Zn2CdAl3Bi3Te3 (Cm) / r2SCAN meta-GGA / V/N: 31.4 A^3/atom
AgInTe2 (I-42m), +1% biaxial strain in the (110) plane, other dimensions held / GGA-PBEsol (remark: without LO-TO splitting) / highest Γ-point phonon frequency: 211 cm-1; vs measured: unstrained AgInTe2 (I-42d): highest zone-centre phonon 168 cm⁻¹ (far-infrared reflectivity)
wurtzite ZnSe (P63mc) / GGA-PBEsol / Voigt–Reuss–Hill shear modulus: 27.96 GPa / E_Hill: 73.41 GPa / c11: 105.2 GPa / c12: 50.51 GPa / c13: 38.20 GPa; vs measured: ZnSe (F-43m): shear modulus 28.9 GPa (polycrystal, ultrasonic pulse-echo overlap), Young's modulus 67.2 GPa (polycrystal, 298 K, chemical vapour deposited)
CdBeSeTe (I2_12_12_1) / PET-OMAD-S (machine-learned potential) / Voigt–Reuss–Hill shear modulus: 24.87 GPa / E_Hill: 64.67 GPa / Poisson's ratio from the Hill-averaged bulk and shear moduli: 0.300 / aggregate compressional wave velocity VP: 3.957 km s⁻¹ / polycrystalline transverse sound velocity: 2.115 km s⁻¹ / Debye temperature from elastic constants: 242.2 K
Ir3Rb2CsS6 (Cm), +2% isotropic strain within the (001) plane / HSE06 hybrid DFT / a: 6.557 Å / b-axis lattice constant: 11.36 Å / unit-cell parameter c: 7.444 Å / volumetric mass density: 6.724 g/cm3 / ⟨dNN⟩: 2.629 Å / smallest first-neighbour distance of iridium: 2.410 Å
LiNO2 (Amm2) / HSEsol / calculated band gap: 2.76 eV
MnPdLaGe2 (I-4m2), +2% isotropic strain within the (110) plane / GGA-PBEsol / calculated band gap: 0.00 eV
Al7As4Sb3 (R3m) / SevenNet-0 (machine-learned potential) / V/N: 26.2 A^3/atom